Computed values

formula & space group & system & functional & remark & result & lab value \\
\hline
monoclinic Pb₃ZrTi₂O₉ & Pm & ε_biax = +1.6% in the (010) plane, all other strains zero & PBE & doubtful & mean electron effective mass 1.29 electron masses & - \\
hematite (diiron trioxide) & - & - & PBE & - & volume 10 Å³ per atom & volume = 10.04 Å³/atom (diffraction) \\
Nb2TaCN2 & I4mm & on the lattice of Nb2VCN2 & PBEsol & - & density of states within about 0.2 eV of the Fermi level 0.397 states/eV per atom & - \\
monoclinic ordered Si₀.₅Ge₀.₅O₂ & P2₁/c & ε_biax = +2.25% in the (001) plane & PBE & - & hole mass (harmonic mean over directions) 1.411 m_e; energy relative to the unstrained cell 10.48 meV/atom; mean in-plane stress, positive in tension 8.310 GPa & - \\
copper tungsten sulfide (Cu₂WS₄) & - & free-standing 2D crystal, uniaxial strain ε_yy = +1%, y in-plane and ⊥ shortest lattice vector & PBEsol & - & electron affinity 4.1 eV & - \\
zinc-blende mercury(II) selenide & F-43m & - & WC & - & bulk modulus 51 GPa & bulk modulus = 51.6 GPa (zinc blende, high-pressure elastic constant measurement) \\
Ta2Mo & P-3m1 & on the lattice of W2Mo & PBEsol & - & density of states within about 0.2 eV of the Fermi level 0.847 states/eV per atom; mean Fermi velocity 4.915 10⁵ m/s & - \\
zincite (zinc monoxide) & - & pressure: 20 GPa & GW (G0W0@LDA) & - & calculated smallest direct gap 2.624 eV & ZnO (wurtzite, P63mc) at ambient pressure: band gap = 3.2 eV \\
perovskite barium zirconium trisulfide & Pnma & ε_biax = -1.5% in the (010) plane & PBEsol & - & longest distance from Ba to its first shell of neighbours 3.414 Å; strain normal to the (010) plane 1.147 % & - \\
cubic ordered Sn₀.₃₇₅Si₀.₁₂₅Ge₀.₅ & P-43m & - & PBE & - & volume 28 Å³ per atom & - \\
PbCaTi2O6 & I-42m & - & LDA & - & calculated band gap 1.8 eV & - \\
monoclinic ordered Zr₀.₂₅Ti₀.₇₅Si & Pm & - & MACE-MPA-0 (machine-learned potential) & - & formation energy -0.8 eV per atom & - \\